First-principles data

evGW@r2SCAN gives La4Ti3O12 (R-3, #148) (+0.8% biaxial strain in the (0001) plane) a calculated minimum direct band gap of 5.563 eV. Experimentally, unstrained La4Ti3O12 (R-3) has a band gap of 3.9 eV (powder, diffuse reflectance).

HSE06 gives AsTe (Fm-3m) an average volume per atom of 25.2 Å^3/atom.